Calculated properties

Q: What does DFT (PBEsol) give for the (010) face of AlNbO4 in No. 30 (11.5 Å thick film)?
A: The calculated bandgap is 2.99 eV.

Task: estimate the rSCAN result for La3Pd2 in No. 148.
Answer: calculated bandgap 0.00 eV

Task: estimate the DFT (PBEsol) result for the (111) surface of CoCu2 in Fm-3m (12.8 Å film).
Answer: calculated bandgap 0.00 eV

Task: estimate the PBE0@PBE result for a sheet of HfZr3Se8 in P-3m1 (2 layers).
Answer: calculated bandgap 1.80 eV

Q: What does PBE0@PBE give for a sheet of BiTeI in P63mc (1 layer)?
A: The calculated bandgap is 2.77 eV.
In the lab, BiTeI (trigonal layered ambient-pressure phase, P3m1) shows a band gap of 0.38 eV.

Q: What does DFT (PBEsol) give for the (11-20) face of GaAlNAs in No. 156 (5.3 Å thick film)?
A: The calculated bandgap is 0.83 eV.

Task: estimate the PBE+D3 result for La4SeSO12 in No. 5.
Answer: calculated bandgap 3.71 eV

Q: What does revPBE+D3(BJ) give for In4Te2SeS in No. 6?
A: The calculated bandgap is 0.43 eV.

Task: estimate the PBE0@PBE result for the (110) face of zinc-blende GaAs in No. 216 (4.1 Å thick film).
Answer: calculated bandgap 2.84 eV
Experimentally, bulk GaAs (cubic, F-43m) has a band gap of 1.42 eV (direct).

Task: estimate the DFT-LDA result for ZrSi2GeO8 in No. 10.
Answer: calculated bandgap 1.38 eV

Q: What does PW91 give for the (100) face of AgAl5 in No. 12 (7.1 Å thick film)?
A: The calculated bandgap is 0.00 eV.

Q: What does HSE06+D3(BJ)-ATM give for the (11-20) surface of CdHgSTe in R3m (6.7 Å film)?
A: The calculated bandgap is 1.72 eV.

Q: What does DFT (PBE) give for AlSi2TaO8 in I-4m2?
A: The calculated bandgap is 4.06 eV.

Task: estimate the DFT (PBEsol) result for zinc-blende SnSi.
Answer: calculated bandgap 0.46 eV

Task: estimate the DFT-LDA result for β-TaNO in No. 14.
Answer: calculated bandgap 1.80 eV
Experimentally, it has a band gap of 2.5 eV (approximate value).

Q: What does DFT (PBE) give for the (110) face of Ru in No. 225 (5.3 Å thick film)?
A: The calculated bandgap is 0.00 eV.
In the lab, bulk Ru (hexagonal, P63/mmc) shows a band gap of 0 eV (a metal, no gap).